DFT results

DFT (PBEsol) gives Ag5Si (space group Amm2, #38) a volume of 16 A^3/atom.

HSE06 hybrid DFT gives Sr2Mg2SiGe (space group Pmc21) a volume of 26 A^3/atom.

OFR2 predicts that Ta2VSi2C5 (space group P3m1, #156) has a volume of 12 A^3/atom.

HSE06 hybrid DFT predicts that LaCoNiAs2 (space group I-4m2, #119) (remark: doubtful) has a volume of 18 A^3/atom.

r2SCAN meta-GGA gives pyroxene-type BiGaO3 (-1.2% axial strain in the [001] direction) a volume of 14 A^3/atom.

HSE06+D3(BJ) predicts that Cu2SnCl6 (space group R3, #146) has a volume of 22 A^3/atom.

Measurements on unstrained SnO2 (P42/mnm) find a volume of 11.91 Å³/atom (diffraction). mBEEF gives rutile SnO2 (under biaxial strain of -1% in the (110) plane) a volume of 12 A^3/atom.

r2SCAN meta-GGA gives Cd3Hg2Zn2S7 (space group R3m, #160) a volume of 24 A^3/atom.

HSE06 hybrid DFT predicts that Ag6TeSe6 (space group R-3m, #166) has a volume of 24 A^3/atom.

r2SCAN meta-GGA gives Ge3N4 (space group I-43d) a volume of 11 A^3/atom.

HSE06 hybrid DFT predicts that ordered In0.8Ga0.2P0.6Sb0.4 (space group R3m, #160) (at 2 gigapascals) has a volume of 27 A^3/atom.

Measurements on unstrained BiVO4 (Pbcn) find a volume of 13.46 Å³/atom (diffraction). SG4 gives tetragonal scheelite BiVO4 (under biaxial strain of +2% in the (001) plane) a volume of 13 A^3/atom.

r2SCAN-L gives LaCO3F (space group P-62m, #189) a volume of 12 A^3/atom.

HSE06 hybrid DFT predicts that ordered Ba0.5Ca0.5AuAs0.75P0.25 (space group Cm, #8) has a volume of 24 A^3/atom.

r2SCAN meta-GGA gives CoPdNi2N (space group P4/mmm) (remark: not the ground state; doubtful) a volume of 11 A^3/atom.

DFT (PBEsol) gives MgSiF6 (space group R-3, #148) a volume of 12 A^3/atom.